{"compound": "SiO(SeO3)", "space_group": "P21", "method": "r2SCAN+rVV10", "cell volume per atom [Å^3/atom]": 14.3}
{"compound": "Ag2PdO3", "space_group": "Cm", "method": "r2SCAN meta-GGA", "cell volume per atom [Å^3/atom]": 13.4}
{"compound": "Na11LiAl4F24", "space_group": "R-3", "method": "r2SCAN meta-GGA", "cell volume per atom [Å^3/atom]": 11.4}
{"compound": "Cs2Cd2ZnSnSb4", "space_group": "P42/mcm", "system": "no spin", "method": "HSE06 hybrid DFT", "cell volume per atom [Å^3/atom]": 35.1}
{"compound": "Na7BiMg2HgTeO12", "space_group": "C2", "method": "r2SCAN meta-GGA", "cell volume per atom [Å^3/atom]": 11.9}
{"compound": "Ca3Sc2S5", "space_group": "P63/mmc", "method": "r2SCAN+rVV10", "cell volume per atom [Å^3/atom]": 20.6}
{"compound": "Ti5CS4", "space_group": "R-3m", "method": "r2SCAN meta-GGA", "cell volume per atom [Å^3/atom]": 13.9}
{"compound": "AlSiCN", "space_group": "P3m1", "method": "r2SCAN+rVV10", "cell volume per atom [Å^3/atom]": 10.3}
{"compound": "GdNi2O4", "space_group": "P21/c", "method": "r2SCAN+U", "cell volume per atom [Å^3/atom]": 10.5}
{"compound": "NdAsSe", "space_group": "Pnma", "method": "r2SCAN+rVV10", "cell volume per atom [Å^3/atom]": 24.1}
{"compound": "CsTi6Ge2Si4Te6", "space_group": "Fmmm", "method": "r2SCAN meta-GGA", "cell volume per atom [Å^3/atom]": 25.9}
{"compound": "(NO)(BF4)", "space_group": "Pnma", "method": "r2SCAN+rVV10", "cell volume per atom [Å^3/atom]": 11.6}
{"compound": "Ba4Ga2Bi3P3", "space_group": "Ama2", "method": "r2SCAN+rVV10", "cell volume per atom [Å^3/atom]": 31.7}
{"compound": "Zr3TiO4S4", "space_group": "P4mm", "method": "HSE06 hybrid DFT", "cell volume per atom [Å^3/atom]": 13.1}
{"compound": "BiAsO3", "space_group": "P21", "method": "r2SCAN+D4", "cell volume per atom [Å^3/atom]": 15.2}
{"compound": "CsAlTe2", "space_group": "C2/c", "method": "r2SCAN meta-GGA", "cell volume per atom [Å^3/atom]": 40.3}
{"compound": "TlBaGaTe5", "space_group": "I4/mcm", "method": "r2SCAN+rVV10", "cell volume per atom [Å^3/atom]": 33.4}
{"compound": "Rh2VO6", "space_group": "P42/mnm", "method": "r2SCAN meta-GGA", "cell volume per atom [Å^3/atom]": 10.2}
{"compound": "AgAl2Ge2As5", "space_group": "C2", "method": "r2SCAN meta-GGA", "cell volume per atom [Å^3/atom]": 23.4}
{"compound": "FeOsAs4", "space_group": "P2/m", "method": "r2SCAN meta-GGA", "cell volume per atom [Å^3/atom]": 16.1}
{"compound": "Ta2B", "space_group": "Fddd", "method": "r2SCAN meta-GGA", "cell volume per atom [Å^3/atom]": 13.6, "experiment": "Ta2B (I4/mcm): volume = 13.56 Å³/atom (diffraction)"}
{"compound": "BeCdAs4", "space_group": "Pc", "method": "r2SCAN+rVV10", "cell volume per atom [Å^3/atom]": 22.8}
{"compound": "Fe3Se", "space_group": "P4/nmm", "method": "r2SCAN meta-GGA", "cell volume per atom [Å^3/atom]": 15.9}
{"compound": "ScAlN2", "space_group": "Pna21", "method": "r2SCAN meta-GGA", "cell volume per atom [Å^3/atom]": 12.1}
{"compound": "ThMnFe3P12", "space_group": "R-3", "method": "r2SCAN meta-GGA", "cell volume per atom [Å^3/atom]": 14.1}
{"compound": "Ag2Pd3Se4", "space_group": "P21/c", "method": "HSE06 hybrid DFT", "cell volume per atom [Å^3/atom]": 19.5}
{"compound": "Pt3Pb2Sb", "space_group": "Cmcm", "method": "r2SCAN meta-GGA", "cell volume per atom [Å^3/atom]": 21.9}
{"compound": "Cs2PbGe", "space_group": "I-42d", "method": "r2SCAN meta-GGA", "cell volume per atom [Å^3/atom]": 43.9}
{"compound": "PtSb2Te5", "space_group": "P-3m1", "method": "r2SCAN+rVV10", "cell volume per atom [Å^3/atom]": 30.0}
{"compound": "Na2AgPS4", "space_group": "I-42m", "method": "r2SCAN meta-GGA", "cell volume per atom [Å^3/atom]": 20.7}
{"compound": "FeCu3Al6", "space_group": "P-3m1", "method": "r2SCAN meta-GGA", "cell volume per atom [Å^3/atom]": 14.3}
{"compound": "YAlSi", "space_group": "Cmcm", "method": "vdW-DF-cx", "cell volume per atom [Å^3/atom]": 20.4, "experiment": "volume = 19.57 Å³/atom (diffraction)"}